First-principles data

According to TM, Mo₃V₄Hf (space group P4/mmm) has a density of states within about 0.2 eV of the Fermi level of 1.238 states/eV per atom.
According to PET-OMat-S (machine-learned potential), ordered MgSe₀.₅Te₀.₅ (space group R3̄m) (+0.5% [11̄00] uniaxial strain) has an energy relative to the unstrained cell of 0.150 meV/atom and a uniaxial stress, positive in tension of 0.418 GPa.
According to HSE06, VTi₂CN₂ (space group Imm2) has a computed band gap of 0.00 eV.
According to HSE06, ordered Mo₀.₇₅W₀.₂₅S₀.₂₅Se₁.₇₅ (space group Pm) has a computed band gap of 1.34 eV.
According to HSE06, RbCN (space group Pmmn) (on the lattice of KCN) has a computed band gap of 6.58 eV.
At the r2SCAN+rVV10 level, MoF₅ (molybdenum pentafluoride) (space group C2/c) shows a mean distance from Mo to its 6 nearest neighbours of 1.897 Å.
According to PBEsol, LiNbO3-type zinc metagermanate (space group R3c) (-1% [112̄0] uniaxial strain) (remark: without LO-TO splitting) has a highest zone-center phonon of 719 cm⁻¹.
At the HSE06 level, RbGeSbBr6 (space group P312) (+2% uniaxial strain along [0001], other dimensions held) shows a computed band gap of 3.41 eV.
According to PBEsol, Ga₂InB₂P₅ (space group R3m) has a formation energy of -0.06 eV per atom.
At the PBEsol level, CdInScSe₃ (space group Cmcm) shows a computed band gap of 0.99 eV.
According to PBEsol, AgF (silver fluoride) (space group P6₃/mmc) (biaxially strained by -1.2% in the (0001) plane) has a lowest optical phonon at the zone centre (negative if imaginary) of 49.39 cm⁻¹.
According to HSE06, In₂NiPd (space group Fm3̄m) has a density of states within about 0.2 eV of the Fermi level of 0.292 states/eV per atom and a mean Fermi velocity of 11.86 10⁵ m/s.
According to PBEsol, Cu₂Ta (space group P6₃/mmc) has a formation energy of 0.23 eV per atom.
At the PET-OMat-S (machine-learned potential) level, ordered Mg₀.₅Cd₀.₂₅Zn₀.₂₅O (space group R3̄m) (remark: without LO-TO splitting) shows a highest zone-center phonon of 596 cm⁻¹.
According to PBEsol, MgCsP (space group P4/nmm) has a formation energy of -0.66 eV per atom.
At the PBEsol level, AuNb (space group Pmma) (using the NbPt cell parameters) (remark: doubtful) shows a mean Fermi velocity of 4.330 10⁵ m/s.
According to r2SCAN+D3(BJ), ordered BiSbS₀.₅Se₀.₅Te₂ (space group Cm) has an electron effective mass of 0.15 electron masses.
At the HSE06 level, rhombohedral LaAlO3 (space group R-3c) (+1.6% biaxial strain in the (10-10) plane) shows a computed smallest direct gap of 5.158 eV. When unstrained LaAlO3 (R-3c) is measured, the band gap is 5.6 eV (single crystal, optical measurement).
According to r2SCAN+D3(BJ), WCs₃O₃F₃ (space group R3) has a static dielectric constant of 8.1.
At the r2SCAN level, ordered In₀.₇₅Ga₀.₂₅S (space group Cmcm) shows a computed smallest direct gap of 1.084 eV.
According to r2SCAN, ZrTa₃N₄ (space group P6̄m2) has a phonon-limited resistivity at 300 K of 28.8 μΩ cm.
According to r2SCAN-L, GeSe2 (space group C2221) has a volume of 30.8 Å³ per atom.
At the HSE06 level, TaNiCo2Cu2 (space group Imm2) (remark: doubtful: the cell isn't fully relaxed) shows a volume of 12.7 Å³ per atom.
At the PBEsol level, ordered GaAs₀.₅Sb₀.₅ (space group P3m1) (+2.4% uniaxial deformation along [112̄0], cell otherwise fixed) shows an energy relative to the unstrained cell of 4.557 meV/atom and a uniaxial stress, positive in tension of 2.381 GPa.
At the PET-OMat-S (machine-learned potential) level, GdTaO4 (space group P2/c) (+2% biaxial strain in the (001) plane) shows a volume of 13.3 Å³ per atom. Measurements on unstrained GdTaO4 (P2/c) find a volume of 12.61 Å³/atom (diffraction).
According to Stillinger-Weber (force field), wurtzite CdSe (space group P63mc) (-2% biaxial strain in the (10-10) plane) has a lowest optical phonon at the zone centre (negative if imaginary) of 74.05 cm⁻¹.
According to LDA, TaCuGe2 (space group P4/mmm) (remark: without LO-TO splitting) has a highest zone-center phonon of 238 cm⁻¹.
According to r2SCAN, Al₂ZnB₆ (space group P6/mmm) has a volume of 8.6 Å³ per atom.
At the PET-OMAD-S (machine-learned potential) level, Al₂CuPd (space group P4/mmm) shows a bulk modulus of 136 GPa.
At the PBEsol level, ordered ZnS₀.₂Se₀.₆Te₀.₂ (space group R3m) shows a computed smallest direct gap of 0.328 eV.
According to PET-OMat-S (machine-learned potential), ordered In₀.₂₅Ga₀.₇₅As₀.₇₅Sb₀.₂₅ (space group Pm) (using the InGa₃P₃Sb cell parameters) (remark: without LO-TO splitting) has a highest zone-center phonon of 267 cm⁻¹.
According to PBEsol+DMFT, Ga₂ZnV (space group P4/mmm) has a computed band gap of 0.00 eV.